Computed values

Q: What does PBEsol+DMFT give for ZrVCu2Ge4 (P4mm)?
A: The calculated E_gap is 0.00 eV.

Q: What does hybrid DFT (HSE06) give for Mg2SiSe4 (Fd-3m)?
A: The calculated E_gap is 0.94 eV.

Q: What does B3LYP give for Pb3CdSnTe5 (R3m) (remark: doubtful: it relaxed to a cell whose proportions differ from the given one's by over 8%)?
A: The calculated E_gap is 1.67 eV.

Q: What does DFT (r2SCAN) give for Au2ZnGeS3Te (Cm) (remark: doubtful: the gap is so narrow that the bands may be crossed or inverted)?
A: The calculated E_gap is 0.02 eV.

Task: estimate the DFT (PBEsol) result for Ti3PtCo2 (P4/mmm).
Answer: calculated E_gap 0.00 eV

Q: What does DFT (r2SCAN) give for Eu2SeTe (Pmmn)?
A: The calculated E_gap is 0.00 eV.

Task: estimate the rSCAN result for NaAlSi (P-6m2).
Answer: calculated E_gap 0.00 eV
Experimentally, NaAlSi (P4/nmm) has a band gap of 0 eV (a metal, no gap).

Task: estimate the r2SCANh result for ZnCN2 (I-42d) (at 2 GPa).
Answer: calculated E_gap 4.73 eV
As measured, ZnCN2 (I-42d) at ambient pressure has a band gap of 4.32 eV (indirect gap).

Q: What does sX-LDA give for MgAl2Si2 (P-3m1)?
A: The calculated E_gap is 0.00 eV.

Q: What does hybrid DFT (HSE06) give for In3Ga2P2As3 (R3m)?
A: The calculated E_gap is 0.68 eV.

Q: What does HSE06+D3(BJ) give for Ag2Ga2S3Te (P3m1) (on the lattice of In2Ga2S3Te)?
A: The calculated E_gap is 0.00 eV.

Task: estimate the r2SCAN+D3(BJ) result for Hf2SnS4Se2 (P-3m1).
Answer: calculated E_gap 0.82 eV

Q: What does hybrid DFT (HSE06) give for MoCo6Ga (P4/mmm)?
A: The calculated E_gap is 0.00 eV.

Task: estimate the hybrid DFT (HSE06) result for V3AgCu (I4mm).
Answer: calculated E_gap 0.00 eV

Q: What does hybrid DFT (HSE06) give for Be2SnSiP4 (I-4) (+3% biaxial strain in the (001) plane)?
A: The calculated E_gap is 1.75 eV.

Task: estimate the hybrid DFT (HSE06) result for LiAgS (F-43m).
Answer: calculated E_gap 1.04 eV